DFT results

formula; space group; method; result; lab value
HgK2SnTe4; No. 121; HSEsol; "calculated least direct gap 1.47 eV; calculated band gap with spin-orbit coupling 0.98 eV; density 5.63 g/cm³; energy above competing phases -12 meV/atom"; -
α-ITe; -; HSE; calculated least direct gap 1.44 eV; optical gap 1.0 eV (α, powder, diffuse reflectance)
CoHO2; No. 31; PBE0; "calculated least direct gap 4.46 eV; density 5.63 g/cm³"; CoHO2 (NaHF2 type, R-3m): density 4.92 g/cm³ (X-ray density, X-ray powder diffraction)
Al4Hg2Po3Te5; No. 6; HSE; calculated least direct gap 1.93 eV; -
half-Heusler CoSnTa; No. 216; HSE; calculated least direct gap 1.98 eV; -
P2Rb2Si; No. 72; HSEsol; "calculated least direct gap 2.50 eV; density 3.00 g/cm³"; -
NaMgAlF6; Pc; r²SCAN; calculated least direct gap 8.35 eV; -
O3V2; No. 2; r2SCAN+U; calculated least direct gap 1.22 eV; O3V2 (monoclinic, antiferromagnetic insulator, C2/c): band gap 0.75 eV (single crystal, optical conductivity)
pyrochlore Lu2O7Sn2; -; r2SCANh; "calculated least direct gap 4.38 eV; calculated band gap with spin-orbit coupling 4.36 eV; density 8.56 g/cm³; energy above competing phases -22 meV/atom"; -
B2BaF2O3; No. 150; HSE; calculated least direct gap 9.07 eV; -
Li4Mo3O11; No. 5; HSE; calculated least direct gap 5.50 eV; -
Na3UF7; P41; r2SCAN+U; calculated least direct gap 2.02 eV; -